BeF$_{6}$RbY (P2$_{1}$/m, no. 11) was studied in r2SCAN, where its volume equals 13.7 Å3/atom.
AlNaO$_{8}$S$_{2}$ (C2/m, no. 12) was studied in r2SCAN, where its optical dielectric constant equals 2.40, its min. optical phonon freq. equals 80 1/cm, its wavenumber of the highest vibrational mode at the Brillouin zone center with TO–LO splitting equals 1335 1/cm and its inverse effective dielectric constant (1/ε$_{∞}$ − 1/ε_0) equals 0.270.
Within r2SCAN, BaGe$_{2}$Ru$_{2}$ (Fddd, no. 70) is found to have a ΔH$_{f}$ of -0.54 eV atom⁻¹.
Within derived from r²SCAN and from Eliashberg theory (on PBEsol's linear response), BaPtAs (P-6m2) is found to have a superconducting thermodynamic critical field B$_{c}$ at T = 0 K of 57 mT.
Within r2SCAN, ScBeSi (P4/nmm) is found to have a density ρ of 3.08 g cm⁻³, a cohesive energy of 4.69 eV atom⁻¹ and a density of states at the Fermi level of 0.591 per eV per atom.
Within HSE06, Bi₂KRb₄ (R3̄m, No. 166) is found to have a calculated bandgap energy of 0.11 eV.
Within r²SCAN, from the optical spectrum, BiLiMg$_{2}$ (Fm$\bar{3}$m, no. 225) is found to have a plasma frequency of the Drude term of 5.26 eV.
Within r2SCAN, Al$_{3}$GaTi$_{2}$Zn$_{2}$ (Cmmm, no. 65) is found to have a r2SCAN resistivity of a square wire of width 8 nm at 300 K of 23.2 μΩ·cm and an electronic thermal conductivity at 300 K of 96 W m⁻¹ K⁻¹.
Within r2SCAN, cuprous tetrachloroaluminate (P4̄2c, No. 112) is found to have a magnetic moment of 0.00 μB/atom.
Br$_{2}$CaINa (Cmcm, no. 63) was studied in r2SCAN, where its ion-clamped dielectric constant (r²SCAN) equals 3.22.
Within HSE06, Br$_{2}$Hg (Cmc2$_{1}$, no. 36) is found to have a calculated E$_{g}$ (direct) of 3.49 eV. Measurements on it find a band gap of 3.5 eV (end member of Hg(BrxI1-x)2).
Within r2SCAN, NSbSm$_{2}$ (P4/nmm, no. 129) is found to have a density ρ of 7.42 g cm⁻³, an energy relative to competing phases of 35 meV/atom and a density of states at the Fermi level of 0.10 per eV per atom.
Within r²SCAN+U, SrNiF6 (R-3m) is found to have a density ρ of 4.48 g cm⁻³ and an energy relative to competing phases of -94 meV/atom.
Al$_{2}$B$_{2}$O$_{7}$Sr (R$\bar{3}$c, no. 167) was studied in r2SCAN, where its volume equals 13.9 Å3/atom. Experimentally, it has a volume of 13.76 Å³/atom (diffraction).
Within PET-MAD, anharmonic (SCPH), static frequency at 300 K, on a structure that the potential relaxed and DFT didn't, LaLiTe$_{2}$ (R$\bar{3}$m, no. 166) (temperature: 300) is found to have a static SCPH frequency of the lowest zone-center optical mode at 300 K using an MLIP of 83 1/cm.
Within r2SCAN, Ba$_{3}$O$_{9}$W$_{2}$ (Cm, no. 8) is found to have a ΔH$_{f}$ of -2.92 eV atom⁻¹.